| compound | space group | case | theory | result | expt. |
|---|---|---|---|---|---|
| wolframite-type MoNiO4 | - | - | r2SCAN+U | magnetic moment 0.00 μB per atom | - |
| AgBa8P5 | #17 | - | r2SCAN+rVV10 | ρ 4.83 g/cc; energy above the convex hull of competing phases -6 meV per atom; cohesive energy 3.92 eV/atom | - |
| AgAl4Zn7 | #164 | - | r²SCAN | r2SCAN plasma frequency 7.81 eV; r2SCAN resistivity of a square wire of width 8 nm at 300 K 14.8 μΩ·cm; ρ_ph(77 K) from Ziman's formula with r2SCAN 1.31 μΩ·cm; electron momentum relaxation time at 300 K (Drude model) 10.0 fs; phonon-limited temperature coefficient of resistivity α (r2SCAN, 300 K) 0.364 % per K; ρ_max/ρ_min over crystal directions in r2SCAN 1.83 | - |
| KNa5V2O2S6 | Pna21 | - | GGA-PBEsol | average volume per atom 21.9 Å³/atom | - |
| CsO3Ta | #99 | - | r²SCAN | hydrostatic piezoelectric coefficient d_h 3.2 pC/N; minimum principal piezoelectric strain coefficient for a field along the polar axis -1.6 pC/N; maximum shear-mode piezoelectric charge coefficient 16.7 pC/N; largest squared coupling factor of the thickness-shear mode 4.4 % | - |
| Cl2Fr4Se | #65 | - | DD-r2SCANH with spin-orbit coupling | excess of the smallest direct bandgap over the fundamental bandgap at the DD-r2SCANH level 0.17 eV | - |
| Ag4Al8CaSi | #99 | - | phonons alone in r2SCAN, at 300 K | electron λ_mfp (300 K, r2SCAN, any SOC correction applied) 11.2 nm; r2SCAN electron-phonon resistivity at 300 K, SOC-corrected where applicable 16.66 μΩ·cm | - |
| BiPd2Sm | #225 | compare: mixture | LDA against the same mixture | ΔE_LDA vs. competing-phase mixture 103 meV per atom | - |
| BO3Y | #167 | - | GGA-PBEsol | magnetic moment 0.00 μB per atom | - |
| TeTi2 | #129 | - | r2SCAN+D4 | average volume per atom 21.7 Å³/atom | - |
| WMoO6 | R3 | temperature: 900, bands: hse06, carriers: electrons, doping: 19 | phonons at Γ and the response to a field (r2SCAN) | static permittivity entered in the AMSET transport calculation 18.4; polar phonon effective energy ħω_eff 78 meV | - |
| TiV2O4 | Pnma | - | r2SCAN+U | highest magnetic moment on any atom 2.17 Bohr magnetons; saturation magnetisation μ_0M_s 0.00 T; energy of the lowest non-ferromagnetic order relative to the ferromagnetic state -64 meV per magnetic atom | - |
| FO | #15 | (20-1) surface | r2SCAN+rVV10 | surface energy per unit area 0.13 J m-2 | - |
| ZnSi2B12 | Pnma | temperature: 300, grain: 20 | Boltzmann equation in PET-MAD, on a structure that the potential relaxed and DFT didn't | mean phonon thermal conductivity κ_ph at 300 K and 20 nm grain size from the Boltzmann transport equation with a machine-learned interatomic potential 3.13 W/mK | - |
| BiCuSe5Sn3 | #156 | - | r²SCAN | formation enthalpy -0.36 eV/atom | - |
| GaSn9 | #82 | - | r²SCAN | average volume per atom 34.1 Å³/atom | - |
| CuAu-ordered AlCuS2 | - | - | r²SCAN | average volume per atom 18.3 Å³/atom | AlCuS2 (I-42d): volume = 18.38 Å³/atom (diffraction) |
| AuBiCaSr | #129 | - | r2SCANh | average volume per atom 29.4 Å³/atom | - |
| NaS4Sc3 | #166 | - | r2SCAN+rVV10 | energy width ΔE of the transparent range above the lowest plasmon resonance 0.49 eV; spectral bandwidth of optical hyperbolicity 0.56 eV; chroma 29; color coordinate L* 38; a* 28; colour coordinate b* -6 | - |
| N2O5Zr4 | #108 | - | r²SCAN | calculated band gap E_g 2.76 eV | - |
| trigonal CTi2 | #166 | - | vdW-DF3-opt2 | formation enthalpy -0.69 eV/atom | - |
| Si3Ti5 | #140 | - | r²SCAN | formation enthalpy -0.78 eV/atom | Si3Ti5 (P63/mcm): formation enthalpy = -138.5 kcal/mol, or -0.7507 eV/atom (298 K) |
| Al2Ca3Cu2NdO10 | #4 | wavelength: 555, thickness: 200 | r2SCAN, for the best-conducting or the mean polarisation | ħω at interband Im ε = 1 (best-conducting or mean polarization) 0.45 eV | - |
| C3Cr4N | #42 | (101) surface, non-spin-polarized | r²SCAN | surface energy per unit area 3.63 J m-2 | - |
| AlCNSi | #156 | - | G0W0 from r2SCAN | calculated lowest direct energy gap at the G0W0 level including spin–orbit interaction 5.86 eV; calculated ΔE_g (direct minus fundamental, SOC-corrected G0W0) 0.94 eV | - |
| α-PbO2-type SnO2 | Pbcn | carriers: electrons | PBEsol, with the gap widened to HSE06's | optical dielectric constant ε_∞ with the gap opened to match HSE06 4.1; static dielectric constant with the band gap corrected to the HSE06 value 12.3 | - |
| C3Th4 | #221 | - | GGA-PBEsol | B_0 120 GPa | - |
| Sc3AlN | Pm-3m | - | r²SCAN | electron–phonon coupling constant times mean square phonon energy (r2SCAN, including any spin–orbit correction) 221 meV²; ω_ln 30.1 meV | - |
| HgWMoSe4 | P21/m | - | HSE | calculated band gap E_g 0.83 eV | - |
| NiP | P63/mmc | - | G0W0 from r2SCAN | G₀W₀ IMFP for 5 eV electrons 2.8 nm | - |
| AuCu2Se4V | #112 | - | HSE | calculated band gap E_g 1.43 eV | - |
| Co4LuY | #164 | (01-12) surface | r²SCAN | WF 3.05 eV | - |